Calculated properties

Crystal  Symmetry  lab value  Method  Formation energy per atom [eV/atom]
ZnCaBaP$_2$  Cmc2$_1$  -  r²SCAN+rVV10  -1.17
In$_{31}$PdS$_{32}$  Cm  -  DFT-r2SCAN  -0.67
pre-perovskite PbTiO3  I4/m  PbTiO3 (P4mm): formation enthalpy = -1191 kJ/mol (single crystal, 298 K, Knudsen effusion mass spectrometry with DSC heat capacities)  DFT-r2SCAN  -2.54
TiHf  Cmcm  -  DFT-r2SCAN  0.02